[HSE06@PBE] ordered W0.5Mo0.5O3, 2D form, biaxially strained in plane by +2.4% (remark: doubtful): electron affinity = 6.04 eV
[rSCAN] ordered Hf0.25Zr0.75O2 [P-4m2]: mean electron mass = 0.89 electron masses
[SevenNet-0 (machine-learned potential)] Co1 Fe2 Pd1 [Pmmm] (remark: doubtful: it relaxed to a cell whose proportions differ from the given one's by over 8%; without LO-TO splitting): top optical phonon = 283 cm⁻¹
[LDA] ordered HgTe0.75Se0.25 [P-43m]: density = 8.143 g/cm³, mean distance to the nearest neighbour = 2.714 Å, lattice constant a = 6.364 Å, mean distance from the Hg site to its 4 nearest neighbours = 2.757 Å
[HSE06] ordered Ga0.8Al0.2N [I-4m2]: calculated band gap = 3.21 eV [measured: Ga0.8Al0.2N (alloy, wurtzite, P63mc): band gap = 3.88 eV (film, 295 K, optical transmission)]
[PBEsol] Au1 Ni1 Sn2 [R3]: density of states within about 0.4 eV of the Fermi level = 0.484 states/eV per atom
[r2SCAN] Cu1 In1 O4 Sn1 [Pmc21], under 2.5 GPa: density of states within about 0.4 eV of the Fermi level = 0.179 states/eV per atom
[PBE+D3(BJ)] CdTe5 [Pmna]: density of states within about 0.4 eV of the Fermi level = 0.456 states/eV per atom
[PBEsol] Ag1 As2 Cu1 S2 [Pmc21], +0.8% [100] uniaxial strain: lattice constant a = 3.857 Å, lattice constant b = 5.630 Å, lattice constant c = 11.48 Å, density = 5.134 g/cm³, mean distance to the nearest neighbour = 2.301 Å, shortest distance from Cu to its first shell of neighbours = 2.266 Å
[LDA] cubic perovskite CsMgF3: static permittivity = 6.7
[PBEsol+D3(BJ)] Ba1 Hg3 [Pm-3m] (remark: doubtful): mean Fermi velocity = 4.168 10⁵ m/s
[PBEsol] Ba1 Hf2 O6 Pb1 [P4/mmm], +2.25% biaxial strain parallel to (110), zero out-of-plane strain: mean distance to the nearest neighbour = 2.259 Å, shortest distance from Pb to its first shell of neighbours = 2.922 Å, longest distance from Pb to its first shell of neighbours = 2.987 Å
[PBE] ordered Zn0.8Hg0.2S [I-4m2]: mean electron mass = 0.14 electron masses
[LDA] ordered PbS0.75Te0.25 [Cm] (remark: doubtful): calculated smallest direct gap = 0.927 eV
[LAK] Hf3Ti2N5 [I4/mmm]: density of states within about 0.2 eV of the Fermi level = 0.389 states/eV per atom
[PBE+D3(BJ)] Pt1 S3 Se1 Sn1 [P3m1]: volume = 21.2 Å³ per atom
[r2SCAN] NaBaZrBiO6 [F-43m]: energy of formation = -2.40 eV per atom
[PET-MAD-S 1.6+D3(BJ) (machine-learned potential)] ordered InTe0.25Se0.375S0.375 [Pm]: lowest optical phonon at the zone centre (negative if imaginary) = 17.67 cm⁻¹
[PBEsol] Cd1 P4 [P21/c], +2.25% [001] uniaxial strain, lateral dimensions fixed: mean distance to the nearest neighbour = 2.280 Å, shortest distance from P to its first shell of neighbours = 2.192 Å, longest distance from P to its first shell of neighbours = 2.287 Å
[PBE] N4 Si1 Zr2 [Cc], fixed Ge2SiN4 cell: mean distance to the nearest neighbour = 1.948 Å, mean distance from the Zr site to its 4 nearest neighbours = 2.196 Å
[PBE] C15 NbCr2 [Fd-3m]: volume = 14.0 Å³ per atom [measured: volume = 14.13 Å³/atom (diffraction)]
[PBE] Al2 Ga3 In1 P6 [Cm], (100) biaxial strain, ε = +2.4%: hole mass (harmonic mean over directions) = 0.241 m_e, energy relative to the unstrained cell = 12.38 meV/atom, mean in-plane stress, positive in tension = 3.727 GPa
[PBEsol] Mg2 Y1 [P6/mmm]: density = 3.003 g/cm³, mean distance to the nearest neighbour = 3.084 Å, lattice constant a = 5.195 Å, lattice constant c = 3.253 Å, mean distance from the Mg site to its 3 nearest neighbours = 2.999 Å
[PBE] ordered NiSi0.25Ge0.75 [Pm], +1.5% [100] uniaxial strain: longest distance from Ge to its first shell of neighbours = 2.847 Å, mean transverse strain = -0.541 %